First-principles data

When BaFeNiAl₉ (P6̄m2) is calculated with PBEsol, the volume is 17.7 Å³ per atom.
We ran PBE on neutral V_Sb (10-fold site) in InAu₂BiSb₂ (R3m) (24-atom simulation cell, with respect to the elemental phases) and found that its formation energy is 0.29 eV.
When the (112̄0) surface of ThAl₂ (P6/mmm) (11.0 Å thin film) is calculated with r2SCAN, the mean distance to the nearest neighbour is 2.797 Å, the distance between the film's outermost nuclei is 9.049 Å and the shortest distance between two atoms is 2.535 Å.
We ran PBEsol on LaRuSi (P4/nmm) and found that its lattice constant a is 4.211 Å and its lattice constant c is 7.019 Å. Experiment gives it a = 4.211, c = 7.078 Å (diffraction).
When the (0 1 0) surface of GeSi₂N₄ (P2₁/m) (7.4 Å thin film) is calculated with CHGNet 0.3.0 (machine-learned potential), the surface energy is 1.90 J/m².
We ran r2SCAN on the (1 1 0) surface of MnRhP₄ (P2/m) (4.8 Å thin film) (remark: doubtful) and found that its work function is 4.88 eV.
We ran HSE06@PBE on rutile germania (P4₂/mnm) and found that its calculated widest gap near the Fermi level is 2.987 eV and its calculated gap between filled and empty levels is 2.987 eV. In the lab, GeO2 (P42/mnm) shows a band gap of 4.68 eV (rutile).
We ran PET-OMAD-S (machine-learned potential) on a neutral In vacancy in InGa3As4 (Amm2) (32-atom cell, from the pure elements) and found that its formation energy is 2.62 eV.